Computed values

Formula; Symmetry; System; experimental value; Functional; Remark; Result
MgS; P63mc; +1% biaxial strain in the (0001) plane; "unstrained MgS (Fm-3m): refractive index = 2.268 (at 589 nm, 298 K); unstrained MgS (rock-salt, Fm-3m): electronic permittivity = 5.11"; PBEsol; -; "frequency of the lowest Γ-point optical mode (negative values denote imaginary frequencies) 35.06 cm⁻¹; mean high-frequency relative permittivity 4.144; mean long-wavelength refractive index 2.036; ne − no 0.004"
ordered BiSbTe1.5Se1.5; -; two-dimensional crystal, isotropic in-plane strain of +0.8%; -; LDA; -; valence band maximum below the vacuum level 5.4 eV
ordered Ge0.75Sn0.25; P-4m2, no. 115; biaxial ε∥ = +2%, (100) plane; -; rSCAN; -; volume 27 Å^3/atom
Cr2DyC2; C2/c, no. 15; -; -; PBE; -; "a-axis length 8.820 angstrom; unit-cell parameter b 5.540 angstrom; lattice parameter c 6.300 angstrom; angle between the a and c axes of the conventional cell 128.2 °"
SbNbAs2Cl2; P-6m2, no. 187; -; -; PBE+D3(BJ); -; DOS within ~0.2 eV of EF 0.525 states/eV per atom
cubic gallium arsenide; -; +2% biaxial strain in (001), no Poisson relaxation; -; r2SCAN; -; "strain-induced change in total energy 8.615 meV per atom; mean in-plane normal stress in the tension-positive convention 3.020 GPa"
Ni2Hf3Si3; Cmcm, no. 63; biaxial ε∥ = +2.4%, (100) plane; unstrained Ni2Hf3Si3 (Cmcm): volume = 15.35 Å³/atom (diffraction); PBEsol; -; volume 15 Å^3/atom
ordered In0.75Ga0.25Se0.75S0.25; P3m1, no. 156; -; -; PBE+D3(BJ); -; frequency of the lowest Γ-point optical mode (negative values denote imaginary frequencies) 17.13 cm⁻¹
tetragonal PbTiO3; P4mm; +1.6% uniaxial strain along [001]; -; GW (G0W0 from PBE); -; calculated minimum direct band gap 4.352 eV
GaY3P4; Pm-3m, no. 221; -; -; MS2; doubtful; DOS within ~0.2 eV of EF 0.245 states/eV per atom
Pt5CoFe2; P4/mmm, no. 123; -; -; PBEsol; -; "mass density 17.25 g/cm^3; avg. NN distance rNN 2.667 angstrom; a-axis length 5.391 angstrom; lattice parameter c 3.795 angstrom; average Pt-site bond length (12 nearest neighbors) 2.695 angstrom"
Si4Ge3C; P-43m; -0.5% uniaxial strain along [111]; -; PBEsol; doubtful: it includes the strain energy of another functional's geometry; strain-induced change in total energy -0.256 meV per atom
Ba2SbI; P3m1, no. 156; -; -; SCAN; -; calculated minimum direct band gap 1.768 eV
zirconium dioxide; P42/nmc, no. 137; uniaxial [100] strain of +0.8%; unstrained ZrO2 (tetragonal, P42/nmc): static permittivity = 26 (ceramic, 298 K, at 100 kHz); PBEsol; -; total (electronic + ionic) dielectric constant 55
PtSrSb; P-6m2, no. 187; -; -; PBEsol; -; E_form -0.9 eV per atom
Mg2CdZnSe4; R-3m; -; -; RPBE; -; "stiffness matrix element C33 107.8 GPa; stiffness matrix element C44 33.93 GPa; VRH Poisson's ratio 0.257; longitudinal acoustic velocity (polycrystalline average) 4.593 km/s; speed of sound (shear waves, polycrystal) 2.627 km/s; Debye temperature derived from elastic moduli 308.8 K"
ordered Hg0.5Cd0.5S0.5Te0.5; R3m, no. 160; +1.5% biaxial strain in (10-10), no Poisson relaxation; -; PBEsol; -; "strain-induced change in total energy 3.962 meV per atom; mean in-plane normal stress in the tension-positive convention 1.541 GPa"
moissanite-6H (silicon carbide); -; initial space group P63mc, form 1; volume = 10.36 Å³/atom (6-layer polytype, diffraction); PBE; -; volume 10 Å^3/atom
D023 hafnium trialuminide; I4/mmm, no. 139; -; -; TPSS; -; DOS within ~0.2 eV of EF 0.288 states/eV per atom
SnPbLa2S6; P21/c, no. 14; uniaxial [100] strain of -1.2%; -; RPBE; -; DOS within ~0.4 eV of EF 0.204 states/eV per atom
AlPbS2F; P4/mmm, no. 123; +6.75% shear, axes [001] and [100]; -; LDA; -; frequency of the lowest Γ-point optical mode (negative values denote imaginary frequencies) -66.67 cm⁻¹
Ge5Si3; P3m1; +0.8% uniaxial strain along [1-100]; -; GFN1-xTB (tight binding); -; calculated minimum direct band gap 0.171 eV
HfBaH6; R-3m, no. 166; at 6 GPa; -; PBE; -; relative volume variation -6.383 %
TiWN2; P-6m2; at 4 GPa; -; PBEsol; -; mean Fermi speed 2.534 10⁵ m/s